{"compound": "hexagonal Dy₂CuP₂", "space_group": "No. 194", "method": "DFT (PBEsol)", "fully quasi-harmonic average linear thermal expansivity at 300 K using the PBEsol functional [ppm/K]": 9.7}
{"compound": "cubic LiZr₂S₄", "space_group": "No. 227", "method": "DFT (PBEsol)", "fully quasi-harmonic average linear thermal expansivity at 300 K using the PBEsol functional [ppm/K]": 8.4, "fraction of the positive thermal expansion canceled by negative-Grüneisen modes at 300 K (PBEsol) [%]": 19}
{"compound": "Tb2RuIn", "space_group": "Fm-3m", "method": "DFT (PBEsol)", "fully quasi-harmonic average linear thermal expansivity at 300 K using the PBEsol functional [ppm/K]": 12.1, "fraction of the positive contribution to thermal expansion canceled by modes with negative Grüneisen parameters at 300 K (PBEsol) [%]": 2}
{"compound": "tetragonal Yb₂InGe₂", "space_group": "No. 127", "method": "DFT (PBEsol)", "fully quasi-harmonic average linear thermal expansivity at 300 K using the PBEsol functional [ppm/K]": 20.1, "fraction of the positive thermal expansion canceled by negative-Grüneisen modes at 300 K (PBEsol) [%]": 0.0, "0 K bulk modulus × (average linear CTE at 300 K)² from PBEsol [J/(m³ K²)]": 20.0}
{"compound": "HfSiO4", "space_group": "I41/amd", "method": "PBEsol, fully quasi-harmonic", "fully quasi-harmonic average linear thermal expansivity at 300 K using the PBEsol functional [ppm/K]": 3.0, "observed": "linear thermal expansion coefficient 3.6 10⁻⁶/K (298 to 1573 K, XRD)"}
{"compound": "Sm3SnC", "space_group": "Pm-3m", "method": "PBEsol, fully quasi-harmonic", "fully quasi-harmonic average linear thermal expansivity at 300 K using the PBEsol functional [ppm/K]": 7.9}
{"compound": "AgCd", "space_group": "Pnma", "method": "PBEsol, fully quasi-harmonic", "fully quasi-harmonic average linear thermal expansivity at 300 K using the PBEsol functional [ppm/K]": 26.2, "observed": "AgCd (cubic, Pm-3m): linear thermal expansion coefficient 20 10⁻⁶/K (298 K)"}
{"compound": "tetragonal Nd₂ThN₃", "space_group": "No. 139", "method": "DFT (PBEsol)", "fully quasi-harmonic average linear thermal expansivity at 300 K using the PBEsol functional [ppm/K]": 7.7, "fraction of the positive thermal expansion canceled by negative-Grüneisen modes at 300 K (PBEsol) [%]": 0.0}
{"compound": "trigonal Mo₂Zn₉Al₃", "space_group": "No. 164", "method": "DFT (PBEsol)", "fully quasi-harmonic average linear thermal expansivity at 300 K using the PBEsol functional [ppm/K]": 12.1, "fraction of the positive thermal expansion canceled by negative-Grüneisen modes at 300 K (PBEsol) [%]": 0.0, "mean linear CTE mismatch vs 21 × 10⁻⁶/K at 300 K (PBEsol) [ppm/K]": 9.5}
{"compound": "filled skutterudite CaOs₄Sb₁₂", "space_group": "No. 204", "method": "DFT (PBEsol)", "fully quasi-harmonic average linear thermal expansivity at 300 K using the PBEsol functional [ppm/K]": 11.2, "fraction of the positive thermal expansion canceled by negative-Grüneisen modes at 300 K (PBEsol) [%]": 1}
{"compound": "tetragonal Th₂CN", "space_group": "No. 141", "method": "DFT (PBEsol)", "fully quasi-harmonic average linear thermal expansivity at 300 K using the PBEsol functional [ppm/K]": 5.9, "fraction of the positive thermal expansion canceled by negative-Grüneisen modes at 300 K (PBEsol) [%]": 2, "mean αK_T from 300 to 1000 K (PBEsol) [MPa/K]": 2.97}
{"compound": "tetragonal BaPt₂Cd₄", "space_group": "No. 136", "method": "DFT (PBEsol)", "fully quasi-harmonic average linear thermal expansivity at 300 K using the PBEsol functional [ppm/K]": 15.4, "fraction of the positive thermal expansion canceled by negative-Grüneisen modes at 300 K (PBEsol) [%]": 1, "mean linear CTE mismatch vs 21 × 10⁻⁶/K at 300 K (PBEsol) [ppm/K]": 7.0}